DFT results

Task: estimate the GGA-PBEsol result for monoclinic CoNiSi4 (C2/m) (+1.5% isotropic strain within the (001) plane).
Answer: volume per atom 12.8 A^3/atom

Task: estimate the SevenNet-l3i5 (machine-learned potential) result for BaSrHf2O6 (Fm-3m).
Answer: longitudinal acoustic velocity (polycrystalline average) 6.132 km s⁻¹, shear sound speed (polycrystalline) 3.554 km s⁻¹ and θD from the mean sound velocity 481.3 K

Q: What does GGA-PBE give for cubic WNiAl2 (Fm-3m)?
A: The ρ is 8.836 g/cc, the mean nearest-neighbor separation is 2.625 angstrom, the unit cell dimension a is 6.063 angstrom and the average W-site bond length (8 nearest neighbors) is 2.625 angstrom.

Task: estimate the r²SCAN result for hexagonal zirconium nitride (ZrN) (P63/mmc) ((0001) plane strained biaxially by +3%, remaining dimensions unchanged) (remark: without LO-TO splitting).
Answer: highest Γ-point phonon frequency 596 cm-1

Q: What does WC give for TiTaC (P3m1)?
A: The ΔHf is -0.64 eV/atom.

Q: What does PET-OMat-S (machine-learned potential) give for tetragonal copper indium diselenide (CuInSe2) (P-4m2) (-2% isotropic strain within the (001) plane)?
A: The ΔE vs. the undeformed cell is 3.922 meV/atom and the mean biaxial stress (tension positive) is -1.248 GPa.

Task: estimate the GGA-PBE result for trigonal Al3NPAs (P3m1) (-1% isotropic strain within the (0001) plane).
Answer: ΔE vs. the undeformed cell 1.965 meV/atom and mean biaxial stress (tension positive) -1.671 GPa

Q: What does GGA-PBEsol give for rhombohedral CaRu2HfO6 (R32) (same cell size and shape as CaAl2HfO6)?
A: The net spin moment is 0.12 μ_B/atom.

Task: estimate the r²SCAN result for cubic boron nitride (-1.5% isotropic strain within the (111) plane).
Answer: ΔE vs. the undeformed cell 9.713 meV/atom and mean biaxial stress (tension positive) -17.41 GPa

Task: estimate the GGA-PBE result for rhombohedral ScInGa2O6 (R3) ((0001) plane strained biaxially by +2.4%, remaining dimensions unchanged).
Answer: lowest zone-center optical phonon frequency (negative if imaginary) 121.1 cm-1, average electronic part of the relative permittivity 4.928, long-wavelength refractive index n∞ averaged over polarisation directions 2.220 and extraordinary minus ordinary refractive index -0.086

Task: estimate the PET-MAD-S 1.6 (machine-learned potential) result for MgAl2As2 (R-3m) (remark: without LO-TO splitting).
Answer: highest Γ-point phonon frequency 421 cm-1

Task: estimate the LDA result for 1T-zirconium disulfide (same cell size and shape as ZrSe2) (remark: without LO-TO splitting).
Answer: highest Γ-point phonon frequency 310 cm-1
In experiments on unstrained ZrS2 (1T trigonal, P-3m1), the highest zone-centre phonon is 334 cm⁻¹ (300 K, micro-Raman spectroscopy).

Q: What does GGA-PBEsol give for trigonal NbSiC2 (P3m1) (ordered, space group P3m1, 38% unlike pairs)?
A: The DOS near EF (about ±0.4 eV) is 0.399 states/eV per atom and the energy per atom referenced to the P3m1-ordered phase with 25% unlike pairs is 66.46 meV/atom.

Q: What does GGA-PBE give for hexagonal platinum monogermanide (PtGe) (P63mc)?
A: The ΔHf is -0.20 eV/atom.
Experiment gives PtGe (Pnma) a formation enthalpy of -91 kJ/mol (by direct synthesis calorimetry).

Task: estimate the GFN1-xTB (tight binding) result for monoclinic In2Al3NP4 (Cm) (-1% isotropic strain within the (010) plane).
Answer: volume per atom 20.9 A^3/atom

Q: What does r²SCAN+D3(BJ) give for cubic gallium selenide (GaSe) (F-43m)?
A: The ΔHf is -0.20 eV/atom.
In the lab, GaSe (phase not stated) shows a formation enthalpy of -146.4 kJ/mol (298 K).

Task: estimate the r²SCAN+D3(BJ) result for monoclinic H4SnN2F2 (C2/m) (strained +1.5% in shear between [001] and [010]) (remark: doubtful).
Answer: hole conductivity effective mass (directional harmonic mean) 0.981 m₀

Task: estimate the MACE-MPA-0 (machine-learned potential) result for monoclinic SnZn3O4 (Cm).
Answer: lowest zone-center optical phonon frequency (negative if imaginary) 44.30 cm-1

Q: What does GGA-PBEsol give for MgZn4Se2Te3 (I-4m2)?
A: The ΔHf is -0.59 eV/atom.

Q: What does r²SCAN give for cubic CaSrTi2O6 (Fm-3m)?
A: The ΔHf is -3.46 eV/atom.

Q: What does r²SCAN give for vacancy-ordered double perovskite cesium hexachlorotitanate?
A: The volume per atom is 30.5 A^3/atom.
In experiments on Cs2TiCl6 (Fm-3m), the volume is 29.64 Å³/atom (diffraction).

Task: estimate the GGA-PBEsol result for tetragonal lanthanum tantalate (LaTaO4) (P-4m2).
Answer: hole conductivity effective mass (directional harmonic mean) 3.525 m₀

Q: What does GGA-PBE give for orthorhombic Rb2Pd3Te4 (Fddd) (+3% [100] uniaxial strain)?
A: The calculated VBM–CBM gap is 0.56 eV.

Task: estimate the GGA-PBEsol result for NaGeNO (Pca21) (+1.5% shear strain between [001] and [010]).
Answer: ΔE vs. the undeformed cell 0.384 meV/atom and τ 0.626 GPa